monoclinic CuBS2 (P2_1/c) was studied in HSE06 hybrid DFT, where its calculated band gap equals 2.22 eV. In the lab, CuBS2 (I-42d) shows a band gap of 3.61 eV (powder, UV-Vis diffuse reflectance). LiVO2 (I41/amd) (bands: r2scan, kelvin: 600) was studied in r2SCAN+DMFT on the frontier bands at 600 K, paramagnetic, where its paramagnet's gap by DMFT on the frontier bands equals 1.7 eV and its paramagnet's lasting local moment along one axis by DMFT on the frontier bands equals 2 μB. monoclinic Co2Rb2O5 (C2/m) was studied in r2SCAN+U, where its largest atomic moment equals 2.20 μB, its magnetisation equals 0.00 T, its size of the spin polarisation at Fermi level equals 0.0 % and its lead of parallel spins over the best other order equals -41 meV per magnetic atom. monoclinic lead(II) iodate (Pb(IO3)2) (C2/c) was studied in GGA-PBE, where its density equals 5.57 g/cm³, its energy above competing phases equals -120 meV/atom and its cohesive energy equals 3.25 eV/atom. As measured, Pb(IO3)2 (orthorhombic, Pbcn) has a density of 6.5 g/cm³ (298 K).